Computed values

rhombohedral LuBiAl$_2$O$_6$ (R3)
functional: PBE
m$_e$*: 0.46 mₑ

tetragonal FeCoNi (I4mm)
functional: LDA
electronic DOS in a window of about ±0.2 eV centered on the Fermi energy: 1.257 states/eV per atom
average v$_F$: 2.452 10⁵ m/s
spin polarization P close to the Fermi level: -63.97 %
largest atomic spin magnetic moment: 2.446 μB

zinc-blende ZnO
functional: MACE-MPA-0 (machine-learned potential)
isotropic shear modulus μ (Hill approximation): 41.39 GPa
Hill Young's modulus E$_H$: 112.2 GPa
C$_{11}$: 157.7 GPa
C$_{12}$: 115.2 GPa
C$_{44}$: 64.56 GPa
experiment: ZnO (P63mc): shear modulus = 44.2 GPa, Young's modulus = 125 GPa (ceramic, approximate, extrapolated to zero porosity, ultrasonic velocity)

NbW2MoSi8 (Cmmm), +3% biaxial strain in the (100) plane
functional: r2SCAN
remark: doubtful: the average over energy may be far from the value at the Fermi level itself, and can even change the other way
electronic DOS in a window of about ±0.4 eV centered on the Fermi energy: 0.235 states/eV per atom

monoclinic WCr$_3$O$_{12}$ (Pm), on the lattice of WMo3O12
functional: r2SCAN+rVV10
remark: doubtful
theoretical E$_{gap}$: 0.78 eV

rhombohedral CuInC$_2$O$_6$ (R$\bar{3}$)
functional: HSE06
theoretical E$_{gap}$: 2.09 eV

α-ZrSi (Pnma)
functional: LAK
remark: doubtful: it includes the strain energy of another functional's geometry
enthalpy of formation: -0.91 eV atom⁻¹
experiment: formation enthalpy = -35.3 kcal/mol (B27, 298 K)

tetragonal ZrNbN$_2$ (P4/mmm)
functional: PET-MAD-S 1.6 (machine-learned potential)
C$_{44}$: 48.15 GPa
VRH Poisson's ratio: 0.320
aggregate compressional wave velocity V$_P$: 6.795 km/s
aggregate shear-wave velocity V$_S$: 3.496 km/s
elastic-constant Debye temperature T$_D$: 516.5 K

Hf5TaN6 (P2/m)
functional: PET-OMat-S (machine-learned potential)
remark: without LO-TO splitting
ω$_{max}$(Γ): 531 1/cm

rhombohedral NiCu$_4$Al$_2$ (R3m), +2.25% biaxial strain in the (0001) plane
functional: PBE
electronic DOS in a window of about ±0.2 eV centered on the Fermi energy: 0.386 states/eV per atom
strain energy E$_s$: 8.199 meV/atom
average in-plane normal stress (+ tensile, − compressive): 4.451 GPa

SiGe (P-3m1)
functional: r2SCAN
remark: without LO-TO splitting
ω$_{max}$(Γ): 490 1/cm
experiment: Si0.5Ge0.5 (diamond-type random alloy, Fd-3m): highest zone-centre phonon = 490 cm⁻¹ (film, 300 K, Raman scattering)

orthorhombic NaCuInS$_3$ (Imm2)
functional: PBE
atomic volume: 20.3 Å^3/atom

cubic Cu$_2$AuSb (F$\bar{4}$3m)
functional: PBEsol
electronic DOS in a window of about ±0.2 eV centered on the Fermi energy: 0.477 states/eV per atom
average v$_F$: 5.503 10⁵ m/s

HfSn2S6, sheet
functional: PBE
ionization energy: 6.68 eV

hexagonal CdTe, started as Cmc21
functional: PBE
elastic-constant Debye temperature T$_D$: 157.3 K
experiment: CdTe (F-43m): Debye temperature = 160.8 K (from elastic constants, limit T to 0 K)

NbTi3O8 (C2/m)
functional: PBEsol
atomic volume: 10.7 Å^3/atom

hexagonal SnO$_2$ (P6$_4$22)
functional: AM05
m$_e$*: 0.36 mₑ
experiment: SnO2 (P42/mnm): electron mass = 0.3 m_e (density-of-states)

monoclinic Hg$_4$Cr$_2$As$_3$I$_3$ (Pm), spins ferromagnetic
functional: PBEsol
electronic DOS in a window of about ±0.4 eV centered on the Fermi energy: 0.242 states/eV per atom
spin polarization P close to the Fermi level: 69.80 %
largest atomic spin magnetic moment: 3.774 μB

trigonal Hf$_3$Se$_2$Te$_4$ (P3m1)
functional: PBE+D3(BJ)
theoretical E$_{gap}$: 0.00 eV

YMn2GeC (Cmcm, No. 63), FM spin arrangement
functional: optB86b-vdW
theoretical E$_{gap}$: 0.00 eV

SnZrTiS$_6$, 2D sheet
functional: HSE03
theoretical E$_{gap}$: 1.14 eV

tetragonal Cd$_2$LaTaN$_4$ (I$\bar{4}$m2)
functional: WC
electronic DOS in a window of about ±0.2 eV centered on the Fermi energy: 0.065 states/eV per atom

Au2Ge (Fd-3m)
functional: PBEsol
atomic volume: 19.1 Å^3/atom

trigonal ZrSn$_3$Se$_8$ (P$\bar{3}$m1), -1.5% biaxial strain in the (0001) plane
functional: LDA
atomic volume: 24.1 Å^3/atom

GaAl2N3 (P3m1), +3% uniaxial strain along [0001], other dimensions held
functional: PBEsol
total (electronic + ionic) dielectric constant: 9.4

tetragonal CaTiO$_2$Se (P4/mmm)
functional: PBE
remark: doubtful
⟨ε$_∞$⟩: 9.322
directionally averaged long-wavelength refractive index: 3.053

monoclinic MgCd$_4$ZnTe$_6$ (Cm)
functional: r2SCAN
direction-averaged hole mass m$_h$ (harmonic mean): 0.256 mₑ

rhombohedral ScAlO$_3$ (R3c), +1.5% biaxial strain in the (0001) plane
functional: HSEsol
theoretical lowest direct band-gap energy E$_{dir}$: 6.643 eV

Li2CoGeO4 (P2/m)
functional: PBE
remark: doubtful: it includes the strain energy of another functional's geometry
enthalpy of formation: -1.59 eV atom⁻¹

fluorite ZrO$_2$
functional: WC
theoretical E$_{gap}$: 3.34 eV
experiment: band gap = 5.8 eV (cubic fluorite, indirect)

trigonal WReS$_3$Se (P3m1)
functional: r2SCAN
electronic DOS in a window of about ±0.4 eV centered on the Fermi energy: 0.390 states/eV per atom

monoclinic NaBiSn$_2$O$_6$ (C2/m)
functional: MACE-MPA-0 (machine-learned potential)
enthalpy of formation: -1.57 eV atom⁻¹